First-principles data

Ga$_{4}$PAs$_{3}$ [R3m] | DFT-PBEsol | computed smallest direct gap 0.671 eV [experiment: Ga4PAs3 (alloy, F-43m): band gap = 1.72 eV (film, photoluminescence)]
2H-silicon carbide | WC | computed smallest direct gap 3.890 eV [experiment: SiC (3C, F-43m): smallest direct gap = 6.0 eV (298 K)]
M'-LuTaO4 [P2/c] | DFT-HSE06 | computed smallest direct gap 6.028 eV
Ge$_{2}$BiNbO$_{6}$ [R3] | r2SCAN+rVV10 | computed smallest direct gap 2.396 eV